DFT results

BaCoF$_6$ in R-3m, No. 166 / BEEF-vdW (remark: doubtful) / calculated widest gap near the Fermi level 0.968 eV
Cs$_2$MnSe$_2$ in Ibam, No. 72, Sb dopant on a Se site, 1 in 12 / r²SCAN50 (remark: not the ground state; doubtful) / calculated widest gap near the Fermi level 3.287 eV / calculated gap between filled and empty levels 3.287 eV / net spin moment of the cell 29 μB / largest spin moment on one atom 4.607 μB
Bi$_2$O$_2$Se (bismuth oxyselenide) in I4/mmm, No. 139, Ga dopant on a Bi site, 25% Ga / PBEsol+D3(BJ) / calculated widest gap near the Fermi level 0.663 eV / calculated gap between filled and empty levels 0.663 eV
Na$_2$CS$_3$ (sodium trithiocarbonate) in C2/c, No. 15 / LDA / calculated widest gap near the Fermi level 1.031 eV / calculated gap between filled and empty levels 1.031 eV
InGa3Se4 in P63mc, Te substituting for Se (site 4 of 4), 1 in 24 / HSE06+D3(BJ) / calculated widest gap near the Fermi level 1.515 eV / calculated gap between filled and empty levels 1.515 eV
B1 strontium oxide, Ta dopant on a Sr site, 1 in 16 / DD-RSH-CAM (remark: doubtful: the moment doesn't fit the electron count, so bands are partly filled on this k-mesh) / calculated widest gap near the Fermi level 4.848 eV / calculated gap between filled and empty levels 0.000 eV / net spin moment of the cell 2.25 μB / largest spin moment on one atom 1.139 μB; vs measured: undoped SrO (Fm-3m): band gap = 5.8 eV
AlTiTaO$_6$ in P4$_2$nm, No. 102, neutral Al monovacancy, 36-atom cell / M11 (remark: doubtful: the moment doesn't fit the electron count, so bands are partly filled on this k-mesh) / calculated widest gap near the Fermi level 3.841 eV / calculated gap between filled and empty levels 0.000 eV / net spin moment of the cell 2 μB / largest spin moment on one atom 0.645 μB
Ba$_3$PAs in Cmmm, No. 65 / HSEsol / calculated widest gap near the Fermi level 0.544 eV / calculated gap between filled and empty levels 0.544 eV
titanite-type CaAlSiO$_4$F / PBEsol+D3(BJ) / calculated widest gap near the Fermi level 5.337 eV / calculated gap between filled and empty levels 5.337 eV
NaFeAlH$_6$ in P312, No. 149, neutral O interstitial, 72-atom cell / r²SCAN+rVV10 / calculated widest gap near the Fermi level 1.100 eV / calculated gap between filled and empty levels 0.000 eV
In$_2$PSb in Pm, No. 6, Al dopant on an In site (site 4 of 6), 1 in 12 / HSE06 / calculated widest gap near the Fermi level 0.416 eV / calculated gap between filled and empty levels 0.416 eV
MgB$_7$ (magnesium heptaboride) in C2/m, No. 12, O dopant on a B site (site 1 of 5), 1 in 56 / HSE06 (remark: doubtful) / calculated widest gap near the Fermi level 0.453 eV; vs measured: undoped MgB7 (Imma): band gap = 1.9 eV (single crystal, UV-vis spectroscopy)